Computed values

Formula & Symmetry & Case & Functional & Remark & Theoretical direct band gap [eV] & expt. \\
\hline
FeSi-type RuSi & P213 & at 4.5 GPa & PBEsol0 & doubtful: the step to a band edge, which was taken from another method's bands, may not hold here & 1.439 & RuSi (P213) at ambient pressure: band gap 0.31 eV (activated resistivity) \\